## C2Br6Zn [P2_1/c, no. 14], pressure: 2 GPa
rVV10 results
me*: 0.86 m_e

## ZnCu2GeTe4 [I-42m, no. 121], +1% biaxial strain parallel to (110), zero out-of-plane strain
r2SCAN meta-GGA results
E_strained − E_unstrained: 1.963 meV/atom
half-trace of the in-plane stress tensor (compression negative): 1.196 GPa

## hexagonal NiMnSi
HISS results
remark: doubtful
volume: 12 Å³ per atom

## Rb2PdPtO4 [Amm2], -2.4% biaxial strain in the (100) plane
PBEsol+DMFT results
maximum long-time d-shell magnetic moment in the paramagnetic phase: 0.065 Bohr magnetons
max. d-shell μ_inst: 0.911 Bohr magnetons
QP mass enhancement: 1.009

## iron disilicide (FeSi2) [P6/mmm, no. 191]
HISS results
net magnetic moment μ: 1.1 μB/atom

## LiSeAsS [Cm], -1% biaxial strain in the (100) plane
HSE06 hybrid DFT results
photon energy at which the absorption coefficient reaches 10 μm⁻¹: 0.939 eV
power reflection coefficient at 589 nm: 43.70 %
refractive index n (λ = 589 nm): 3.394
optical extinction coefficient at a wavelength of 589 nm: 2.192
refractive index n (λ = 193 nm): 2.425
optical extinction coefficient at a wavelength of 193 nm: 1.448

## 2H delafossite copper aluminum oxide, ε_[11-20] = +1.6%, uniaxial
r2SCAN meta-GGA results
volume: 10 Å³ per atom
measured: unstrained CuAlO2 (P63/mmc): volume = 9.99 Å³/atom (diffraction)

## AlH3 [R-3c], at 5 GPa
DFT (PBEsol) results
volume strain εV: -9.862 %

## ZnPd2MnSc4 [R-3m, no. 166]
r2SCAN meta-GGA results
c33: 175.3 GPa
c44: 43.80 GPa
VRH Poisson's ratio: 0.318
polycrystalline longitudinal elastic wave velocity vl: 5.221 km/s
speed of sound (shear waves, polycrystal): 2.698 km/s
θD from elastic constants: 347.2 K

## Sn3Co2La9 [P-3m1, no. 164]
r2SCAN meta-GGA results
formation energy: -0.5 eV atom⁻¹

## Al3Cu2Ni2 [I4mm, no. 107], (001) in-plane biaxial strain of +1.2%
r²SCAN+rVV10 results
near-Fermi-level density of states (DOS, window half-width ≈ 0.2 eV): 0.325 states/eV per atom
E_strained − E_unstrained: 1.095 meV/atom
half-trace of the in-plane stress tensor (compression negative): 1.595 GPa

## Zn2CuSr2Sb3 [P6_3/mmc, no. 194], pressure: 1 GPa
HSE12 results
calculated band-gap energy: 0.3 eV